According to HSE06@PBE, ordered Ge₀.₂₅Si₀.₇₅ (Cm, no. 8) (-1.5% strain applied along the [100] axis) has a calculated Eg (direct) of 1.194 eV.
At the PET-OMAD-S (machine-learned potential) level, ordered Ge₀.₇₅Si₀.₂₅ (P3m1, no. 156) shows a ΔEf of 0.01 eV/atom.
According to DFT (PBE), CrHfCN (Cm, no. 8) has an average volume per atom of 10.7 Å³/atom.
According to r2SCAN+rVV10, ZnZrF6 (Fm-3m) has a calculated band gap Eg of 6.76 eV.
According to DFT (PBEsol), GeSi3O8 (P321) (-1% biaxial strain in the (0001) plane) has a lattice parameter a of 5.016 angstrom, a c-axis length of 17.67 angstrom, a theoretical density of 2.458 g cm⁻³, a mean nearest-neighbour distance of 1.636 angstrom, a distance from oxygen to the closest atom in its first coordination shell of 1.619 angstrom and a strain component in the direction normal to (0001) of 0.264 %.
According to DFT (PBEsol), KBrF₆ (R3̄, no. 148) (remark: without LO-TO splitting) has a highest-frequency Γ mode without LO–TO splitting of 557 cm^-1. Experiment gives it a highest zone-centre phonon of 566 cm⁻¹ (powder, Raman spectroscopy at room temperature).
According to DFT (PBEsol), RuCoIrSi₆ (P3m1, no. 156) has an average volume per atom of 14.1 Å³/atom.
According to DFT (PBE), Heusler Co₂FeGe has an average volume per atom of 11.8 Å³/atom.
According to RPBE, SnZnTe₂ (R3̄m, no. 166) (at a pressure of 4 GPa) has a DOS within ~0.2 eV of EF of 0.268 states/eV per atom and an average vF of 7.060 10⁵ m/s.
At the DFT (PBEsol) level, a two-dimensional (2D) nanosheet of VMoO₅ shows a lattice parameter a of 6.576 angstrom, a mean nearest-neighbour distance of 1.713 angstrom, a thickness t measured between outermost atomic centres of 6.272 angstrom, a distance from molybdenum to the closest atom in its first coordination shell of 1.774 angstrom and a longest Mo–neighbour distance in the first coordination sphere of 1.774 angstrom.
According to BLYP, LiNbO3-type MnTiO₃ (at a pressure of 4 GPa) (remark: doubtful) has an average electron effective mass of 2.28 m_0.
At the PBE+D3(BJ) level, Pt₂V₂S₇Te (P3m1, no. 156) shows a DOS within ~0.4 eV of EF of 0.583 states/eV per atom, a spin polarization around the Fermi energy of -14.37 % and a maximum atom-resolved spin moment of 0.575 μ_B.
According to PET-OMAD-S+D3(BJ) (machine-learned potential), CdI2-type MgI₂ ([11̄00], [112̄0] shear strain component = +3.38%) has a strain energy per atom of 2.057 meV atom⁻¹ and a τ_shear of 0.637 GPa.
At the DFT-LDA level, KCuH₂O₂ (C2, no. 5) shows a calculated band gap Eg of 2.48 eV.
According to DFT (PBEsol), a two-dimensional (2D) nanosheet of HfMoTe₄ has a vacuum work function of 5.10 eV.
According to MACE-MPA-0+D3(BJ) (machine-learned potential), HfGeO₄ (P4̄2₁m, no. 113) has an average volume per atom of 10.9 Å³/atom. Experimentally, HfGeO4 (I41/a) has a volume of 10.34 Å³/atom (diffraction).
According to r2SCAN meta-GGA, GaB₂N₂P (Amm2, no. 38) (remark: doubtful: it includes the strain energy of another functional's geometry) has a ΔEf of -0.29 eV/atom.
At the r2SCAN meta-GGA level, O3-type NaCrS2 (R-3m) shows an average volume per atom of 17.9 Å³/atom. Experiment gives NaCrS2 (R-3m) a volume of 17.67 Å³/atom (4 K, diffraction).
According to DFT (PBEsol), GeSiN₂O (P2₁, no. 4) (+0.75% (100) biaxial strain) (remark: doubtful: it includes the strain energy of another functional's geometry) has a strain energy per atom of 1.904 meV atom⁻¹.
According to DFT (PBEsol), Cd2HfTiO6 (R3) has a lattice parameter a of 5.438 angstrom, a c-axis length of 13.94 angstrom, a theoretical density of 7.635 g cm⁻³, a mean nearest-neighbour distance of 2.021 angstrom, a distance from cadmium to the closest atom in its first coordination shell of 2.202 angstrom and a longest Cd–neighbour distance in the first coordination sphere of 2.493 angstrom.
At the DFT (PBE) level, Ta₂NbC₃ (P3, no. 143) (using the Ta₂NbN₃ cell parameters) shows a DOS within ~0.4 eV of EF of 0.550 states/eV per atom.
According to DFT-LDA, PdNi3SiGe3 (Pm) has a ΔEf of -0.45 eV/atom.
According to DFT (PBE), defect chalcopyrite CdGa2Te4 (I-4) has a lowest zone-center optical phonon frequency (negative if imaginary) of 49.57 cm^-1.
At the DFT (PBE) level, ordered Sn₀.₅Si₀.₅O₂ (C2, no. 5) (-3% axial strain along [001] at fixed cross-section) shows a strain energy per atom of 2.356 meV atom⁻¹ and a longitudinal stress in uniaxial tension (+) or compression (−) of -1.139 GPa.